{"formula": "PbFeBO4", "sg": "Pnma", "xc": "r2SCAN", "magnetic moment [μB per atom]": 0.0}
{"formula": "CoTi", "sg": "Pm-3m", "case": "on the lattice of CoFe", "xc": "PBEsol", "magnetic moment [μB per atom]": 0.0}
{"formula": "manganese tetraboride (MnB4)", "sg": "Immm", "case": "AFM stacking of FM (001) layers", "xc": "PBEsol", "magnetic moment [μB per atom]": 0.0}
{"formula": "double perovskite Ba2MnMoO6", "xc": "PBE", "magnetic moment [μB per atom]": 0.5}
{"formula": "ferric antimonate (FeSbO4)", "sg": "Cmmm", "case": "+1.2% [010] uniaxial strain", "xc": "r2SCAN", "magnetic moment [μB per atom]": 0.0}
{"formula": "CuMnO2", "sg": "P-1", "case": "under an applied pressure of 10 GPa", "xc": "HSE06", "magnetic moment [μB per atom]": 0.0}
{"formula": "Hf2VSe6", "case": "sheet, +1.2% biaxial strain in its plane", "xc": "PBEsol", "remark": "doubtful", "magnetic moment [μB per atom]": 0.0}
{"formula": "calcite-type nickelous carbonate", "case": "(0001) in-plane biaxial strain of +1%, no out-of-plane cell relaxation", "xc": "PBE", "magnetic moment [μB per atom]": 0.0}
{"formula": "monostrontium ruthenate (SrRuO3)", "sg": "I4/mcm", "case": "+1% [110] uniaxial strain", "experiment": "unstrained SrRuO3 (orthorhombic distorted perovskite (GdFeO3 type), Pnma): saturation moment per atom = 0.28 μB (high-field magnetization)", "xc": "LDA", "magnetic moment [μB per atom]": 0.3}
{"formula": "half-Heusler MnPdSb", "sg": "F-43m", "experiment": "saturation moment per atom = 1.32 μB (C1b)", "xc": "optB86b-vdW", "magnetic moment [μB per atom]": 1.4}
{"formula": "Li4CuFeO4", "sg": "P2/m", "xc": "r2SCAN+rVV10", "magnetic moment [μB per atom]": 0.3}
{"formula": "infinite-layer CaCoO2", "sg": "P4/mmm", "case": "+2% [100] uniaxial strain", "xc": "HSE06", "magnetic moment [μB per atom]": 0.7}
{"formula": "Fe3Co2Pt", "sg": "P-3m1", "case": "on the lattice of Fe3Co2Ni", "xc": "PBEsol", "magnetic moment [μB per atom]": 2.0}
{"formula": "Na2MnCoAs2", "sg": "P-4m2", "case": "under biaxial strain of +1.6% in the (110) plane", "xc": "PBEsol", "remark": "doubtful", "magnetic moment [μB per atom]": 0.3}
{"formula": "Fe2CoPd3Ni2", "sg": "Pmmm", "case": "under biaxial strain of +1.5% in the (100) plane", "xc": "LDA", "magnetic moment [μB per atom]": 1.2}
{"formula": "TiReSSe3", "sg": "P3m1", "xc": "LDA", "magnetic moment [μB per atom]": 0.0}
{"formula": "NbMoO5", "sg": "Amm2", "case": "-2.25% biaxial strain in the (001) plane", "xc": "PBEsol", "remark": "doubtful", "magnetic moment [μB per atom]": 0.0}
{"formula": "Y2MnIrPb2", "sg": "P-4m2", "xc": "r2SCAN", "magnetic moment [μB per atom]": 0.7}
{"formula": "GdYNi2P8", "sg": "I4/mmm", "xc": "PBE+U", "magnetic moment [μB per atom]": 0.6}
{"formula": "CaCrBO4", "sg": "Ccc2", "xc": "r2SCAN", "magnetic moment [μB per atom]": 0.4}
{"formula": "BaCaVO4", "sg": "I4mm", "case": "in the unit cell of SrCaVO4", "xc": "revTPSS", "magnetic moment [μB per atom]": 0.1}
{"formula": "nickel (Ni)", "experiment": "saturation moment per atom = 0.606 μB (extrapolated to 0 K)", "xc": "r2SCAN", "magnetic moment [μB per atom]": 0.7}
{"formula": "iron(III) oxychloride (FeOCl)", "case": "freestanding sheet", "xc": "PBE", "remark": "not the ground state", "magnetic moment [μB per atom]": 1.3}
{"formula": "CuNiF3", "sg": "R-3c", "xc": "r2SCAN", "magnetic moment [μB per atom]": 0.0}